Crystal & Space group & Case & measured & Method & Average volume per atom [Å³ per atom] \\
\hline
Ni7Ge2Si2 & P3m1, trigonal & under 3 GPa & - & PBEsol & 11 \\
1T-TaTe2 & P-3m1 & - & TaTe2 (C2/m): volume = 26.32 Å³/atom (diffraction) & vdW-DF3-opt2 & 27 \\